Calculated properties

CoFe [R-3m] | WC | net magnetic moment μ 2.05 μB/atom [experiment: Fe0.5Co0.5 (Pm-3m): saturation moment per atom = 2.42 μB (magnetization)]
B2 HfCo [Pm-3m] | GGA-PBE (remark: not the ground state; doubtful) | net magnetic moment μ 0.36 μB/atom
Cs$_{4}$Cr$_{2}$S$_{5}$ [Cm] | r²SCAN | net magnetic moment μ 0.55 μB/atom
NiFe [Pmmn], +2% (001) biaxial strain, out-of-plane dimension fixed | GGA-PBEsol | net magnetic moment μ 1.60 μB/atom [experiment: unstrained Fe0.5Ni0.5 (alloy, Fm-3m): saturation moment per atom = 1.56 μB (single crystal, 300 K, disordered, volume magnetization)]
LaMnFeGe$_{2}$ [I$\bar{4}$m2], uniaxially strained by +4.5% along [110] | GGA-PBE (remark: doubtful) | net magnetic moment μ 0.33 μB/atom
AgCdCoF$_{6}$ [P$\bar{3}$1c] | r²SCAN | net magnetic moment μ 0.44 μB/atom
Rb$_{2}$NiF$_{5}$ [Cmcm] | r²SCAN | net magnetic moment μ 0.12 μB/atom
NiPd$_{3}$ [Pm$\bar{3}$m] | GGA-PBEsol (remark: doubtful) | net magnetic moment μ 0.36 μB/atom